DFT results

Crystal	Space group	Theory	Remark	ΔEf [eV per atom]	measured
Li2BeSiSe4	#82	PBEsol	-	-0.86	-
RbTlPdF3Br	#6	PBEsol	-	-1.62	-
ordered Hg0.5Zn0.5S0.75Te0.25	#156	LDA	-	-0.43	-
ordered NaAl0.5Ga0.5S1.5Te0.5	#1	r2SCAN	-	-1.15	-
Sc2NiZn	#225	optB88-vdW	-	-0.46	-
AgYTe2	#160	r2SCAN+D3(BJ)	-	-0.82	-
LaY2Fe3Si6	#12	PBEsol	-	-0.72	-
Rb2SrSnPbSe4	#8	LDA	doubtful: it includes the strain energy of another functional's geometry	-1.04	-
La4InAgS8	F-43m	revTPSS	doubtful: it includes the strain energy of another functional's geometry	-1.57	-
TiMoNiAl	#216	RPA@r2SCAN	-	-0.19	-
RuRh3Pt4	#123	PBEsol	-	0.13	-
Cu2InGaO4	P2/m	vdW-DF-C09	-	-1.32	-
WSi3O8	#71	r2SCAN+D3(BJ)-ATM	-	-2.50	-
Rb2Te5	#12	AM05	doubtful: it includes the strain energy of another functional's geometry	-0.52	-
RuAl	I41/amd	PBEsol	-	-0.31	RuAl (Pm-3m): formation enthalpy = -124 kJ/mol (give or take 0.017, by direct synthesis calorimetry)
VWMo2Si8	#123	HSE06	-	-0.48	-